Calculated properties

When scheelite-type BaWO4 [I41/a] (-3.6% uniaxial strain along [001], other dimensions held) is calculated with mBEEF, the E(ε) − E(0) is 6.712 meV atom⁻¹ and the uniaxial stress (+ tensile, − compressive) is -3.102 GPa.
When LaCl3 [P6_3/mmc] is calculated with DFT (PBEsol), the atomic volume is 23.5 Å3/atom.
When Nb3MoAl2B2 [P3m1] is calculated with DFT (PBEsol), the C33 is 265.5 GPa, the C44 is 140.9 GPa, the Poisson's ratio from the Hill-averaged bulk and shear moduli is 0.232, the longitudinal wave velocity of the polycrystalline aggregate is 7.029 km/s, the aggregate shear-wave velocity VS is 4.150 km/s and the Debye temperature from elastic constants is 559.7 K.
When AlCuPtRu [F-43m] is calculated with DFT (PBEsol) (remark: doubtful), the net spin moment is 0.07 Bohr magnetons per atom.
We ran GFN1-xTB (tight binding) on CdPb3SeTe3 [Cm] (+3% biaxial strain in the (001) plane) and found that its E(ε) − E(0) is 15.15 meV atom⁻¹ and its average in-plane normal stress (+ tensile, − compressive) is 2.760 GPa.
When ZnAl2O4 spinel [Fd-3m] (+3.6% biaxial strain in the (111) plane, other dimensions held) is calculated with evGW0@PBEsol, the computed smallest direct gap is 5.968 eV.
When alpha-Mg2V2O7 [P21/c] (-3% uniaxial strain along [010], other dimensions held) is calculated with r2SCANh, the computed smallest direct gap is 4.575 eV, the E(ε) − E(0) is 6.315 meV atom⁻¹ and the uniaxial stress (+ tensile, − compressive) is -5.879 GPa.
When Ga4P2AsSb [P3m1] (+3% biaxial strain in the (0001) plane) is calculated with WC, the computed bandgap is 0.00 eV.
When UCoP2 [P4/nmm] is calculated with r2SCAN meta-GGA, the net spin moment is 0.65 Bohr magnetons per atom.
We ran PET-OMAD-S (machine-learned potential) on TlHgAsSe [R3m] (remark: without LO-TO splitting) and found that its highest phonon wavenumber at q = 0 (without LO–TO splitting) is 190 cm⁻¹.
When Cu3Ni2 [P-3m1] is calculated with MS1, the electronic density of states near the Fermi level (within about 0.2 eV) is 0.996 states/eV per atom.
We ran rev-vdW-DF2 on PtSn4 [Ccce] and found that its electronic density of states near the Fermi level (within about 0.2 eV) is 0.314 states/eV per atom.
We ran HSE06+D3(BJ) on NbTaSe [P4mm] and found that its bulk modulus B is 121 GPa.
When Hf2LiCl6 [P-31m] (at 2 GPa) is calculated with OFR2, the atomic volume is 19.9 Å3/atom.
We ran HSE06 hybrid DFT on PbGe4SiN8 [I-4] (+0.8% uniaxial strain along [001]) and found that its average lateral strain is -0.286 %.
When HgCoTi4 [P4/mmm] is calculated with PBEsol+SOC (remark: doubtful: the run may have ended in a false, metastable or unconverged electronic or spin state), the electronic density of states near the Fermi level (within about 0.2 eV) is 0.792 states/eV per atom and the highest spin moment of any atom is 0.002 μB.
When Na5RbAs2 [Immm] is calculated with HSE06 hybrid DFT, the computed bandgap is 0.38 eV.
We ran PET-OMat-S (machine-learned potential) on In8PdCe2 [P4/mmm] and found that its atomic volume is 25.1 Å3/atom.
When Ge3Sc2Se3Te3 [R3m] (+1.2% biaxial strain in the (0001) plane) is calculated with TM, the electronic density of states near the Fermi level (within about 0.4 eV) is 0.231 states/eV per atom.
When SiSn [I-4m2] is calculated with r2SCAN meta-GGA, the electronic density of states near the Fermi level (within about 0.2 eV) is 0.382 states/eV per atom and the ⟨vF⟩ is 12.77 10⁵ m/s.
We ran rev-vdW-DF2 on SnNiCu2 [P4/mmm] (-3% uniaxial strain along [110]) and found that its electronic density of states near the Fermi level (within about 0.2 eV) is 0.421 states/eV per atom and its ⟨vF⟩ is 7.309 10⁵ m/s.
When HfSiSe [P4/nmm] (+1% biaxial strain in the (100) plane) is calculated with PET-OMat-S (machine-learned potential), the atomic volume is 18.7 Å3/atom. As measured, unstrained HfSiSe (P4/nmm) has a volume of 18.27 Å³/atom (diffraction).
We ran DFT (PBEsol) on Ga2AgBa [Cmcm] and found that its ΔHf is -0.36 eV atom⁻¹.
When AlPtTa6 [Pm-3] is calculated with MACE-MPA-0 (machine-learned potential), the longitudinal wave velocity of the polycrystalline aggregate is 4.527 km/s, the aggregate shear-wave velocity VS is 2.425 km/s and the Debye temperature from elastic constants is 312.8 K.